DFT results

Q: What does optB88-vdW give for Mn15Si26 in I-42d?
A: The Mn spin moment is 0.12 μ_B.

Task: estimate the HSE06 result for D03 Mn<sub>3</sub>Si.
Answer: Mn spin moment 4.14 μ_B
In experiments on it, the ordered moment is 0.19 μB (DO3, for Mn, A,C site).

Task: estimate the OFR2 result for Heusler Mn<sub>2</sub>VAl in Fm-3m.
Answer: Mn spin moment 1.49 μ_B and V spin moment 0.88 μ_B
In experiments on it, the ordered moment is 1.5 μB (L21, for Mn, 298 K, neutron powder diffraction) and the ordered moment is 0.9 μB (for V, by neutron diffraction).

Q: What does revPBE+D3 give for rock salt MnO in Fm-3m (remark: D3 may have made this false)?
A: The Mn spin moment is 4.08 μ_B.
When it is measured, the ordered moment is 5 μB (for Mn, neutron diffraction).

Task: estimate the r2SCANh result for Pb<sub>2</sub>MnO<sub>4</sub> in P-42<sub>1</sub>c.
Answer: Mn spin moment 2.54 μ_B

Q: What does PBEsol give for α-MnMoO<sub>4</sub> in C2/m?
A: The Mn spin moment is 3.85 μ_B.

Q: What does PBE+U give for BaMn<sub>2</sub>As<sub>2</sub> in I4/mmm?
A: The Mn spin moment is 4.33 μ_B.
In the lab, BaMn2As2 (I4/mmm) shows an ordered moment of 3.88 μB (tetragonal ThCr2Si2-type, for Mn, 10 K, neutron powder diffraction).

Q: What does BEEF-vdW give for FeB-type MnB in Pnma?
A: The Mn spin moment is 1.94 μ_B.

Task: estimate the optB88-vdW result for L12 Mn<sub>3</sub>Ir.
Answer: Mn spin moment 2.61 μ_B
When it is measured, the ordered moment is 2.6 μB (L12 (AuCu3 type), for Mn).

Q: What does optB88-vdW give for iseite (Mn<sub>2</sub>Mo<sub>3</sub>O<sub>8</sub>)?
A: The Mn spin moment is 3.90 μ_B and the Mo spin moment is 0.01 μ_B.
In the lab, it shows an ordered moment of 4.2 μB (for Mn, 2 K, neutron powder diffraction).

Q: What does HSEsol give for La<sub>4</sub>Cu<sub>6</sub>MnS<sub>10</sub> in P-1?
A: The Mn spin moment is 4.39 μ_B.

Task: estimate the LDA result for MnPt in P4/mmm.
Answer: Mn spin moment 3.31 μ_B
When MnPt (P4/mmm) is measured, the ordered moment is 4.3 μB (for Mn, atomically ordered).

Q: What does optB86b-vdW give for YMnO3 in P63cm?
A: The Mn spin moment is 3.05 μ_B.
Experimentally, it has an ordered moment of 3.3 μB (hexagonal, for Mn, 10 K, neutron powder diffraction).

Q: What does rev-vdW-DF2 give for MnI<sub>2</sub> in P-3m1?
A: The Mn spin moment is 4.38 μ_B.
Experiment gives MnI2 (P-3m1) an ordered moment of 4.6 μB (trigonal, for Mn, 1.3 K).

Q: What does BLYP give for 2-MnP<sub>4</sub> in P-1?
A: The Mn spin moment is 0.00 μ_B.

Q: What does PBE+D3 give for CaMn2O4 in Pbcm?
A: The Mn spin moment is 3.01 μ_B.
In the lab, it shows an ordered moment of 3.6 μB (orthorhombic, for Mn, 4.2 K).

Task: estimate the r2SCAN+D4 result for α-MnS in Fm-3m.
Answer: Mn spin moment 4.29 μ_B
Measurements on MnS (Fm-3m) find an ordered moment of 5 μB (α, for Mn, 4.2 K).

Task: estimate the LAK result for crednerite CuMnO<sub>2</sub>.
Answer: Mn spin moment 3.34 μ_B
Experimentally, CuMnO2 (C2/m) has an ordered moment of 3.03 μB (for Mn, roughly, at 4 K, by neutron diffraction, on a powder).

Task: estimate the rev-vdW-DF2 result for B20 MnSi.
Answer: Mn spin moment 0.95 μ_B
Experimentally, it has an ordered moment of 0.4 μB (cubic B20, for Mn, 0 K).

Q: What does LDA give for BaMnF<sub>4</sub> in Cmc2<sub>1</sub>?
A: The Mn spin moment is 3.96 μ_B.
Experimentally, BaMnF4 (Cmc21) has an ordered moment of 4.8 μB (for Mn, neutron diffraction).

Task: estimate the revPBE+D3 result for BaMn<sub>2</sub>P<sub>2</sub> in I4/mmm.
Answer: Mn spin moment 1.47 μ_B
In the lab, BaMn2P2 (I4/mmm) shows an ordered moment of 4.2 μB (for Mn, give or take 0.1, at a low temperature).

Q: What does PBE+D3 give for α-Mn<sub>2</sub>SiO<sub>4</sub> (remark: D3 may have made this false)?
A: The Mn spin moment is 4.11 μ_B.
When it is measured, the ordered moment is 2.56 μB (tephroite, single crystal, for Mn, 20 K, M1 site, antiferromagnetic component, in applied magnetic field, polarized neutron diffraction).

Task: estimate the revTPSS result for Sm2Mn3Sb4S12 in C2/m (remark: 4f moments left out).
Answer: Mn spin moment 4.09 μ_B

Task: estimate the revPBE result for BiMn2O5 in Pbam.
Answer: Mn spin moment 3.07 μ_B

Task: estimate the revPBE+D3 result for blythite (Mn<sub>5</sub>Si<sub>3</sub>O<sub>12</sub>) (remark: D3 may have made this false).
Answer: Mn spin moment 4.29 μ_B

Q: What does r2SCAN0 give for pyrophanite (MnTiO3) in R-3?
A: The Mn spin moment is 4.21 μ_B.
As measured, MnTiO3 (R-3) has an ordered moment of 4.55 μB (I, for Mn, neutron diffraction).

Task: estimate the optB88-vdW result for MnGa<sub>4</sub> in Im-3m.
Answer: Mn spin moment 1.20 μ_B
As measured, it has an ordered moment of 0.8 μB (for Mn, at 1.5 K, by neutron powder diffraction, on a polycrystal).

Q: What does PBE give for hexagonal Mn<sub>5</sub>Si<sub>3</sub> in P6<sub>3</sub>/mcm?
A: The Mn spin moment is 2.62 μ_B.
Experimentally, it has an ordered moment of 2.3 μB (for Mn, the largest of the sites' moments).

Q: What does rev-vdW-DF2 give for braunite (Mn<sub>7</sub>SiO<sub>12</sub>)?
A: The Mn spin moment is 3.85 μ_B.

Task: estimate the AM05 result for C1b MnNiSb.
Answer: Mn spin moment 3.52 μ_B and Ni spin moment 0.32 μ_B
Experiment gives it an ordered moment of 3.85 μB (for Mn, XMCD sum rules) and an ordered moment of 0.19 μB (for Ni, 15 K, polarized neutron scattering).

Task: estimate the AM05 result for pyrite-type MnTe<sub>2</sub>.
Answer: Mn spin moment 2.21 μ_B
Experimentally, it has an ordered moment of 5 μB (pyrite, for Mn).

Q: What does PBE+U give for monoclinic BiMnO<sub>3</sub> in C2/c?
A: The Mn spin moment is 3.48 μ_B.
Experimentally, BiMnO3 (monoclinic perovskite, C2) has an ordered moment of 3.2 μB (for Mn, 20 K, neutron powder diffraction).